How well do first-principles methods describe Zr3AlC2 MAX phase (P63/mmc)?

Thermal expansion at 300 K. Calculations give 6.7 10⁻⁶/K with PBEsol, quasi-harmonic to first order, 6.8 10⁻⁶/K with r2SCAN and 6.9 10⁻⁶/K with PBEsol. In the lab it is 7.6 10⁻⁶/K (polycrystal, in the basal plane, 298 to 673 K, variable-temperature XRD) and 9.5 10⁻⁶/K (polycrystal, along c, 298 to 673 K, variable-temperature XRD).

Lattice constant a. Calculations give 3.335 Å with r2SCAN, 3.304 Å with PBEsol and 3.338 Å with PBE. Measurements give 3.333 Å (312 MAX phase), 3.333 Å and 3.329 Å (312 MAX phase, ceramic, XRD).

Density. Calculations give 5.61 g/cm³ with r2SCAN, 5.65 g/cm³ with r²SCAN+rVV10, 5.75 g/cm³ with PBEsol and 5.603 g/cm³ with PBE. In the lab it is 5.77 g/cm³ (theoretical density from lattice parameters).

Lattice constant c. Calculations give 19.95 Å with PBE, 19.93 Å with r2SCAN and 19.78 Å with PBEsol. Measurements give 19.951 Å.